Calculated properties

Fe<sub>2</sub>BaSe<sub>3</sub> (Pnma) by PBE+U (remark: in its own antiferromagnetic order) => net spin moment 0.00 μ_B/atom
CuAl2-type NiZr<sub>2</sub> by revPBE+D3 => net spin moment 0.00 μ_B/atom
fct iron platinum by r2SCAN => net spin moment 1.80 μ_B/atom; vs expt.: net moment = 1.7 μB/atom
AuCu3-type uranium trialuminide by optB86b-vdW (remark: in its own antiferromagnetic order) => net spin moment 0.00 μ_B/atom
Fe2GeO4 (Fd-3m) by LAK => net spin moment 1.14 μ_B/atom
titanium(II) bromide (P-3m1) by AM05 (remark: it relaxed far from the starting structure) => net spin moment 0.00 μ_B/atom
Al<sub>5</sub>Co<sub>2</sub> (P6<sub>3</sub>/mmc) by PBE+D3 => net spin moment 0.00 μ_B/atom
tetragonal Mo5Si3 (I4/mcm) by HSE06+D3 => net spin moment 0.00 μ_B/atom
half-Heusler MnPtSn (F-43m) by BLYP => net spin moment 1.24 μ_B/atom; vs expt.: saturation moment per atom = 1.17 μB (ground state)
TiBe12 (I4/mmm) by PBE+D3 => net spin moment 0.00 μ_B/atom
C14 Mn<sub>2</sub>Sc (P6<sub>3</sub>/mmc) by r2SCAN+D4 => net spin moment 0.02 μ_B/atom
caesium tetrachlorocuprate (Pnma) by r2SCAN+U+rVV10 => net spin moment 0.07 μ_B/atom; vs expt.: Cs2CuCl4 (I4/mmm): saturation moment per atom = 0.1457 μB (along c, 2 K, magnetometry)
O'3-NaNiO2 (C2/m) by r2SCANh (remark: in its own antiferromagnetic order) => net spin moment 0.00 μ_B/atom
Ti<sub>5</sub>Ge<sub>3</sub> (P6<sub>3</sub>/mcm) by BLYP => net spin moment 0.00 μ_B/atom
siderite (FeCO3) (R-3c) by PBE (remark: in its own antiferromagnetic order) => net spin moment 0.00 μ_B/atom
FeB-type MnB (Pnma) by rVV10 => net spin moment 0.87 μ_B/atom; vs expt.: saturation moment per atom = 0.96 μB (0 K)